First-principles data

Q: What does DD-r2SCANH give for CaMgAsCl (No. 166) (at 6 GPa)?
A: The theoretical band gap E_g is 3.33 eV.

Task: estimate the r2SCAN result for AgInZrSe3 (No. 11) (remark: without LO-TO splitting).
Answer: maximum zone-center phonon frequency (no LO-TO splitting) 227 cm^-1

Q: What does HSE06 give for BaSr3Mg2Sb2As2 (No. 8)?
A: The theoretical band gap E_g is 1.32 eV.

Q: What does r2SCAN+D3(BJ) give for Nb2O2IBr3 (No. 1) (+1% uniaxial strain along [010])?
A: The volume is 24.1 Å3/atom.

Q: What does r2SCAN+D4 give for LiLuC2O6 (R-3)?
A: The harmonic mean of the directional hole effective masses is 2.223 m0.

Task: estimate the PBEsol result for Y3In3ZrTe8 (No. 166).
Answer: C44 28.40 GPa, polycrystalline Poisson's ratio ν (Hill average) 0.189, polycrystalline longitudinal sound velocity 3.130 km/s, aggregate shear-wave velocity V_S 1.938 km/s and Debye temperature from elastic constants 198.8 K

Q: What does LDA give for SnSTe (No. 186) (+2% uniaxial strain along [1-100]) (remark: doubtful: it relaxed to a cell whose proportions differ from the given one's by over 8%)?
A: The E_strained − E_unstrained is 1.583 meV/atom and the σ (uniaxial, tension positive) is 1.033 GPa.

Q: What does PBEsol give for CsGeH3 (No. 160) (remark: doubtful)?
A: The electron band mass is 0.92 m0.

Q: What does HSE06 give for Pt2HfGe2 (No. 139)?
A: The theoretical band gap E_g is 0.00 eV.

Q: What does PET-MAD-S 1.6+D3(BJ) (machine-learned potential) give for half-Heusler YPdSb (F-43m)?
A: The min. optical phonon freq. at Γ (imag. as negative) is 148.4 cm^-1.

Q: What does r2SCAN give for GaO (gallium(II) oxide) (No. 71) (at 8 GPa)?
A: The volume is 12.6 Å3/atom.

Task: estimate the r2SCAN result for ScBi2SbS6 (No. 1) (-2.4% uniaxial strain along [001]).
Answer: E_strained − E_unstrained 2.108 meV/atom and σ (uniaxial, tension positive) -1.046 GPa

Q: What does LDA give for Ti2V3 (No. 69)?
A: The theoretical band gap E_g is 0.00 eV.

Task: estimate the r2SCAN result for Ti3MoSi2 (Fmm2) (+2% uniaxial strain along [010]) (remark: without LO-TO splitting).
Answer: maximum zone-center phonon frequency (no LO-TO splitting) 463 cm^-1

Task: estimate the PET-MAD-S 1.6 (machine-learned potential) result for GaAl2Sb3 (No. 36).
Answer: orientation-averaged phonon thermal conductivity at 300 K 31.34 W/m·K and average lattice thermal conductivity of the isotopically pure crystal at 300 K 31.93 W/m·K

Task: estimate the PBEsol result for ZrNbVW (No. 216) (on the lattice of TiNbVW).
Answer: electron-phonon mass enhancement parameter λ 1.048 and electronic mean free path ℓ at 300 K 2.493 nm

Task: estimate the PBEsol result for Sc4As3Se (No. 65) (on the lattice of Sc4As3S).
Answer: electron-phonon resistivity at 300 K 14.6 μΩ·cm

Task: estimate the PBEsol result for Rb2K2SeS (No. 31) (-1% biaxial strain in the (010) plane).
Answer: static k value 8.7

Task: estimate the PBEsol result for HfNbC2 (No. 123).
Answer: C13 119.0 GPa, C33 632.3 GPa, C44 181.1 GPa, polycrystalline Poisson's ratio ν (Hill average) 0.210, polycrystalline longitudinal sound velocity 7.294 km/s and aggregate shear-wave velocity V_S 4.420 km/s

Task: estimate the PBEsol result for Ge3Si (P-6m2) (remark: doubtful).
Answer: κ_L,c(300 K) 26.94 W/m·K

Q: What does AM05 give for Ti2IrSi2 (No. 71)?
A: The volume is 14.5 Å3/atom.

Q: What does PBEsol give for InGa4P2Bi3 (No. 160)?
A: The volume is 27.9 Å3/atom.

Task: estimate the PET-OMAD-S (machine-learned potential) result for Ti2Ni (No. 139) (+2.4% biaxial strain in the (001) plane).
Answer: volume 14.3 Å3/atom
As measured, unstrained Ti2Ni (Fd-3m) has a volume of 14.94 Å³/atom (diffraction).

Q: What does PBEsol give for Cs2TiF4Cl2 (C2/m) (at 3 GPa)?
A: The min. optical phonon freq. at Γ (imag. as negative) is 46.84 cm^-1.

Task: estimate the BLYP+U result for CaFeOTe (No. 11).
Answer: total magnetic moment per atom 0.00 Bohr magnetons per atom

Task: estimate the BEEF-vdW result for Ba3La4O9 (No. 146).
Answer: volume 20.3 Å3/atom

Q: What does HSE06 give for In2Al3GaAs4Sb2 (No. 8)?
A: The volume is 26.7 Å3/atom.

Task: estimate the revTPSS result for LiNaGa2S4 (No. 82).
Answer: volume 21.8 Å3/atom

Task: estimate the r2SCAN result for CuF3 (copper trifluoride) (No. 182) (-1% biaxial strain in the (10-10) plane).
Answer: theoretical band gap E_g 0.00 eV

Task: estimate the r2SCAN result for Na3AuSe2 (No. 167).
Answer: length of lattice vector a 7.874 Å, c-axis length 17.29 Å, theoretical density 4.549 g/cc and avg. NN distance r_NN 2.700 Å

Task: estimate the AM05 result for Sr3HfTi2Pt6 (Cmmm) (remark: doubtful: it includes the strain energy of another functional's geometry).
Answer: SrHfPt2–SrTiPt2 mixing energy (P4/mmm endmembers as reference) 4.526 meV/atom

Task: estimate the HSE06 result for Cs2BaMnBr6 (No. 164) (remark: without LO-TO splitting).
Answer: maximum zone-center phonon frequency (no LO-TO splitting) 177 cm^-1